First-principles data

Calculations on Hf3NbC4 (space group Pm-3m, No. 221) with HSE yield a calculated bandgap of 0.00 eV. With GGA-PBEsol, we obtain for TaNb5Te6 (space group P-62m, No. 189) a calculated bandgap of 0.00 eV. Calculations on scheelite-type hafnium germanate with HSE yield a calculated bandgap of 6.18 eV. With HISS, we obtain for Mg4LaAl3 (space group P4/mmm, No. 123) a calculated bandgap of 0.00 eV. Calculations on AlPd2Cu (space group Fm-3m, No. 225) with HSE yield a calculated bandgap of 0.00 eV. With optB86b-vdW, we obtain for Ti3NbCu2 (space group P4/mmm) a calculated bandgap of 0.00 eV. With LAK, we obtain for YSc2InN4 (space group Pmmm, No. 47) (+2.25% (010) biaxial strain, out-of-plane dimension fixed) a calculated bandgap of 1.26 eV. Calculations on Hf2PdAl3 (space group R-3m) with HSE yield a calculated bandgap of 0.00 eV. With r2SCAN+rVV10, we obtain for CrCu5 (space group P4/mmm, No. 123) (in the unit cell of CrNi5) a calculated bandgap of 0.00 eV. With MS-PBEl, we obtain for Cd3BeS2Se2 (space group R3m) a calculated bandgap of 1.33 eV. Calculations on Au2InAlSe4 (space group I-4, No. 82) (in the unit cell of Ag2InAlSe4) with r2SCAN+D4 yield a calculated bandgap of 0.00 eV. In experiments on HgS (F-43m), the optical gap is 0.54 eV (film, absorption edge from transmission and reflection). Calculations on β-mercury(II) sulfide with LAK (remark: doubtful: so small a gap may close between the k-points) yield a calculated bandgap of 0.02 eV.